Q: What does MACE-MPA-0+D3(BJ) (machine-learned potential) give for BaAl2ZrO6 (barium aluminum zirconium oxide) in R32, #155 (remark: without LO-TO splitting)?
A: The top optical phonon is 749 cm⁻¹.

Q: What does PET-OMat-S+D3(BJ) (machine-learned potential) give for ZrSi5N8 in I-4 (remark: without LO-TO splitting)?
A: The top optical phonon is 963 cm⁻¹.

Task: estimate the SevenNet-0 (machine-learned potential) result for GaAlNAs in P3m1, #156 (-1% biaxial strain in the (0001) plane) (remark: without LO-TO splitting).
Answer: top optical phonon 599 cm⁻¹

Q: What does PET-OMat-S (machine-learned potential) give for Pb2Mg2S3Se in P3m1, #156 (remark: without LO-TO splitting)?
A: The top optical phonon is 333 cm⁻¹.

Task: estimate the PBE result for K3Cl2Br in Immm (remark: without LO-TO splitting).
Answer: top optical phonon 135 cm⁻¹

Task: estimate the GFN1-xTB (tight binding) result for hexagonal close-packed Ir (+2% biaxial strain in the (0001) plane) (remark: without LO-TO splitting).
Answer: top optical phonon 107 cm⁻¹

Q: What does PBE+D3(BJ) give for ordered LaCl1.5I1.5 in Amm2, #38 (+0.75% uniaxial strain along [100]) (remark: without LO-TO splitting)?
A: The top optical phonon is 213 cm⁻¹.

Experiment gives NaF (Fm-3m) a highest zone-centre phonon of 250.5 cm⁻¹.
Q: What does PBEsol give for rock-salt NaF in Fm-3m (remark: without LO-TO splitting)?
A: The top optical phonon is 240 cm⁻¹.

Task: estimate the PBEsol result for an isolated sheet of GaSBr (+1% biaxial strain in its plane) (remark: without LO-TO splitting).
Answer: top optical phonon 330 cm⁻¹

Task: estimate the Stillinger-Weber (force field) result for ordered Zn0.75Hg0.25Te in P63mc, #186 (remark: without LO-TO splitting).
Answer: top optical phonon 273 cm⁻¹

Q: What does PBE give for an isolated sheet of WTe2 (tungsten telluride) (-0.8% uniaxial strain in its plane, at right angles to a shortest lattice vector) (remark: without LO-TO splitting)?
A: The top optical phonon is 237 cm⁻¹.

Task: estimate the PET-MAD-S 1.6+D3(BJ) (machine-learned potential) result for ordered In0.5Al0.5N in R-3m, #166 (remark: without LO-TO splitting).
Answer: top optical phonon 664 cm⁻¹

Task: estimate the PET-OMAD-S (machine-learned potential) result for TlGaPAs in R3m (on the lattice of InGaPAs) (remark: without LO-TO splitting).
Answer: top optical phonon 348 cm⁻¹

When Ga2O3 (corundum, R-3c) is measured, the highest zone-centre phonon is 686.7 cm⁻¹ (film, Raman scattering).
Q: What does PBEsol give for α-Ga2O3 in R-3c, #167 (-2.4% biaxial strain in the (0001) plane) (remark: without LO-TO splitting)?
A: The top optical phonon is 705 cm⁻¹.

Experimentally, Bi2Se3 (R-3m) has a highest zone-centre phonon of 172 cm⁻¹ (rhombohedral alpha, single crystal, Raman spectroscopy).
Q: What does PET-OMat-S+D3(BJ) (machine-learned potential) give for rhombohedral Bi2Se3 in R-3m, #166 (remark: without LO-TO splitting)?
A: The top optical phonon is 178 cm⁻¹.

Q: What does PBEsol give for PbSrF4 in R-3m (remark: without LO-TO splitting)?
A: The top optical phonon is 304 cm⁻¹.

Q: What does PBEsol give for CuAu-ordered Ga0.5Al0.5N (-3% uniaxial strain along [001]) (remark: without LO-TO splitting)?
A: The top optical phonon is 689 cm⁻¹.

Q: What does Tersoff (force field) give for ordered Ge0.125Si0.875 in P-4m2, #115 (-1% biaxial strain in the (001) plane) (remark: without LO-TO splitting)?
A: The top optical phonon is 537 cm⁻¹.

Q: What does PBE give for Sr2ZrTiO6 (strontium zirconium titanium oxide) in P4/mmm, #123 (at 10 GPa) (remark: without LO-TO splitting)?
A: The top optical phonon is 855 cm⁻¹.

Q: What does PET-OMAD-S (machine-learned potential) give for SnMgSeTe in R3m, #160 (remark: without LO-TO splitting)?
A: The top optical phonon is 198 cm⁻¹.

When unstrained CdO (rocksalt, Fm-3m) is measured, the highest zone-centre phonon is 262 cm⁻¹ (infrared measurements).
Q: What does r2SCAN give for wurtzite CdO in P63mc, #186 (+2% biaxial strain in the (0001) plane) (remark: without LO-TO splitting)?
A: The top optical phonon is 410 cm⁻¹.

As measured, GaSe0.5S0.5 (alloy, layered hexagonal, P63/mmc) has a highest zone-centre phonon of 340 cm⁻¹ (Raman spectroscopy).
Task: estimate the PBE+D3(BJ) result for ordered GaSe0.5S0.5 in P-6m2, #187 (remark: without LO-TO splitting).
Answer: top optical phonon 342 cm⁻¹

Task: estimate the PET-OMat-S (machine-learned potential) result for AgCu2Sn intermetallic in P-6m2, #187 (remark: without LO-TO splitting).
Answer: top optical phonon 196 cm⁻¹

Task: estimate the SevenNet-l3i5+D3(BJ) (machine-learned potential) result for ordered MoS1.75Se0.25 in P3m1, #156 (remark: without LO-TO splitting).
Answer: top optical phonon 473 cm⁻¹